First-principles data

Q: What does r2SCAN give for KSr$_{7}$V$_{4}$O$_{16}$TeI (Cm, no. 8)?
A: The density is 4.06 g/cm^3 and the E$_{coh}$ per atom is 5.59 eV/atom.

Task: estimate the r2SCAN result for In$_{8}$W$_{7}$Se$_{15}$S$_{7}$ (R3, no. 146).
Answer: density 6.15 g/cm^3, formation energy with respect to competing phases 22 meV/atom and E$_{coh}$ per atom 4.31 eV/atom

Q: What does r2SCAN give for zinc monoxide (Immm, no. 71)?
A: The cell volume per atom is 10.9 A^3/atom.
Experiment gives ZnO (P63mc) a volume of 11.80 Å³/atom (diffraction).

Q: What does r2SCAN give for Co1 Cr1 Mg1 O4 (P4_122, No. 91)?
A: The density is 4.68 g/cm^3, the formation energy with respect to competing phases is 62 meV/atom and the E$_{coh}$ per atom is 5.22 eV/atom.

Q: What does HSE06 give for Cu$_{8}$Mo$_{3}$O$_{16}$(SO$_{4}$) (Pm, no. 6)?
A: The computed E$_{gap}$ is 3.15 eV.

Q: What does r2SCAN give for PdCu$_{6}$ (R$\bar{3}$m, no. 166)?
A: The computed E$_{gap}$ is 0.00 eV.

Task: estimate the r2SCAN+rVV10 result for Sr3Sn2Se5 (C2/m).
Answer: bulk modulus K 49 GPa

Task: estimate the r2SCAN result for YNb$_{2}$O$_{6}$ (Pmc2$_{1}$, no. 26).
Answer: bulk modulus K 157 GPa

Q: What does RPBE give for the (100) surface of InAlSe2 (I4/mcm) (remark: on (100), C next to Se, O to Al, at a higher saddle than the lowest, with the bond at 1.30 Å)?
A: The RPBE transition-state energy for CO$_{2}$ dissociation is 1.63 eV.

Task: estimate the r2SCAN result for TbVSi (P4/nmm).
Answer: shear modulus G 57 GPa and Young modulus 144 GPa

Task: estimate the r2SCAN result for Zr5Pd4CuSn5 (Imm2).
Answer: cell volume per atom 21.1 A^3/atom

Q: What does r2SCAN give for the (110) surface plane of zinc orthosilicate-II (remark: about 1.9 eV less on a face of like energy)?
A: The VBM depth below vacuum (semi-local functional) is 8.68 eV and the semilocal electron affinity χ = E$_{vac}$ − E$_{C}$ is 5.28 eV.

Task: estimate the r2SCAN result for Zr3WC4 (P63/mmc).
Answer: net spin moment 0.00 Bohr magnetons per atom

Q: What does r2SCAN give for LuIr4B4 (P42/n)?
A: The net spin moment is 0.00 Bohr magnetons per atom.

Q: What does r2SCAN give for PaV$_{2}$Ge$_{2}$C (P4/mmm, no. 123) (remark: the magnetic order is undecided)?
A: The max. atomic moment is 0.33 Bohr magnetons, the magnetic polarization J is 0.04 T, the magnitude of the spin polarization at the Fermi level is 24 % and the lowest energy among non-FM spin configurations, referenced to FM is 2 meV per magnetic atom.

Q: What does r2SCAN+rVV10 give for Tl$_{2}$Ca$_{2}$Te$_{3}$ (R$\bar{3}$m, no. 166)?
A: The density is 6.17 g/cm^3, the formation energy with respect to competing phases is 26 meV/atom and the E$_{coh}$ per atom is 3.60 eV/atom.